ordered GeSe0.75S0.25 (Pc); PBE0@PBE; calculated Eg 1.91 eV; vs expt.: GeSe0.75S0.25 (alloy, Pnma): band gap = 1.27 eV (nanostructure, diffuse reflectance)
K4ZnP2 (C2221), +1.5% biaxial strain in the (001) plane; RPBE; calculated Eg^dir 1.295 eV
Hf2GeSiO8 (I-4), +1.6% biaxial strain in the (001) plane, other dimensions held; PBE; calculated Eg 4.30 eV
Pt3PdGeSi3 (Pm); PET-OMat-S (machine-learned potential); average volume per atom 15.6 Å3/atom
Ga2InAlP4 (P3m1), P3m1 order with 30% unlike pairs; PBEsol; total energy minus that of the P3m1 configuration in which 40% of pairs are unlike -1.386 meV atom⁻¹
BiSb3S6, two-dimensional (2D) nanosheet; revPBE (remark: doubtful); electron affinity 3.65 eV
ZrPdSn (F-43m); PBEsol; shear modulus (VRH average) 61.74 GPa; Hill-averaged Young's modulus 160.3 GPa; single-crystal elastic constant C11 202.7 GPa; single-crystal elastic constant C12 97.29 GPa; single-crystal elastic constant C44 68.61 GPa
CoPd (R-3m), at 4.5 GPa; LDA; electronic DOS in a window of about ±0.2 eV centered on the Fermi energy 1.066 states/eV per atom; mean Fermi speed 3.643 10⁵ m/s; near-EF spin polarization -72.94 %; largest local magnetic moment (spin contribution) 1.902 μB; vs expt.: CoPd (phase not stated) at ambient pressure: ordered moment = 1.97 μB (for Co, neutron diffraction)